The neutral Si vacancy in Cu2ZnSiSe4 (I-42m, tetragonal) (32 atoms per supercell) was studied in HSE06 hybrid DFT (remark: doubtful: the run may have ended in a false, metastable or unconverged electronic or spin state), where its calculated widest band gap in the vicinity of the Fermi level equals 1.312 eV and its calculated energy separation between the highest filled and lowest empty states equals 0.000 eV. As measured, Cu2ZnSiSe4 (Pmn21) has a band gap of 2.35 eV (roughly, a direct gap, at room temperature, by electrolyte electroreflectance, on a single crystal).
Within HISS, ordered Cd0.5Zn0.5Se (C2, monoclinic) is found to have a calculated widest band gap in the vicinity of the Fermi level of 2.228 eV and a calculated energy separation between the highest filled and lowest empty states of 2.228 eV. As measured, Cd0.5Zn0.5Se (alloy, F-43m) has a band gap of 2.1 eV (experimental value quoted from Adachi's 2009 compilation).
Al6As5Sb (Pmm2, orthorhombic) was studied in DFT-LDA, where its calculated widest band gap in the vicinity of the Fermi level equals 0.777 eV and its calculated energy separation between the highest filled and lowest empty states equals 0.777 eV.
Within GW (G0W0@HSE06), Ge on the Si site (site 5 of 5) in ordered Sn0.2Si0.8 (I-4m2, tetragonal) (site fraction 1/40) is found to have a calculated widest band gap in the vicinity of the Fermi level of 0.584 eV and a calculated energy separation between the highest filled and lowest empty states of 0.584 eV.
ordered GaP0.75As0.25 (P222_1, orthorhombic) was studied in HSE06 hybrid DFT, where its calculated widest band gap in the vicinity of the Fermi level equals 2.097 eV and its calculated energy separation between the highest filled and lowest empty states equals 2.097 eV. In experiments on GaP0.75As0.25 (alloy, F-43m), the band gap is 2.12 eV (300 K, indirect, single-crystal epitaxial film, optical measurement).
Within HSE06 hybrid DFT, a neutral H interstitial defect in ScIn2GaO6 (Cm, monoclinic) (30 atoms per supercell) is found to have a calculated widest band gap in the vicinity of the Fermi level of 3.306 eV and a calculated energy separation between the highest filled and lowest empty states of 0.000 eV.
GeF2 (P212121) was studied in GLLB-SC, where its calculated widest band gap in the vicinity of the Fermi level equals 6.288 eV and its calculated energy separation between the highest filled and lowest empty states equals 6.288 eV.
As on the S site (site 1 of 3) in ordered HfS1.5Se0.5 (P3m1, trigonal) (site fraction 1/12) was studied in HSE06+D3(BJ) (remark: doubtful), where its calculated widest band gap in the vicinity of the Fermi level equals 0.796 eV, its total magnetization of the cell equals 0.500 μ_B and its largest atomic spin magnetic moment equals 0.150 μ_B.